Crystal, Symmetry, Case, Method, Mean atomic volume [Å^3/atom], experimental value
chalcopyrite silver indium ditelluride, -, -, hybrid DFT (HSE06), 34.2, volume 33.02 Å³/atom (diffraction)
Li₆Au₂IBr₃, No. 5, -, DFT (r2SCAN), 21.3, -
YGaAl₃N₅, No. 44, (100) in-plane biaxial strain of +1%, DFT (PBEsol), 12.1, -
cobalt monosilicide, No. 62, (001) in-plane biaxial strain of -1.2%, MACE-MPA-0 (machine-learned potential), 11.4, -